Simulation summary

crystal, space group, case, observed, functional, remark, volume per atom [Å³ per atom]
SrMg6Al2 intermetallic, P4/mmm, ε_biax = +0.75% in the (001) plane, -, DFT-PBEsol, -, 24.2
Pb4SnS3Se2, I4/mmm, +1% uniaxial deformation along [110], -, hybrid DFT (HSE06), -, 27.5
ErLa2O4Cl, P4/mmm, -, -, HSE12s, not the ground state, 18.2
RhCo3Ni2Ga6, I4/mmm, +1.5% biaxial strain in the (110) plane, -, DFT (r2SCAN), -, 12.4
calcium copper telluride (CaCu2Te2), P-3m1, -, -, DFT-PBEsol, -, 23.0
lead hafnium zirconium fluoride (Pb2HfZrF12), C222, -, -, PET-MAD-S 1.6 (machine-learned potential), -, 14.1
Ga2B2N3As, R3m, -, -, PET-OMAD-S (machine-learned potential), -, 10.6
K2Ge2F4ICl, Pm, -, -, DFT-PBEsol, -, 25.2
Co3Pt2, P-3m1, +1.5% biaxial strain in the (0001) plane, -, MACE-MPA-0 (machine-learned potential), -, 13.4
Co3Ni intermetallic, P-6m2, pressure: 8 GPa, -, CHGNet 0.3.0 (machine-learned potential), -, 10.2
POBr3 (phosphorus oxybromide), Pmn21, -, POBr3 (Pnma): volume 29.13 Å³/atom (diffraction), HSE06+D3, -, 34.9
FeRh2Ga3 intermetallic, P4/mmm, -, -, PET-OMat-S (machine-learned potential), -, 13.3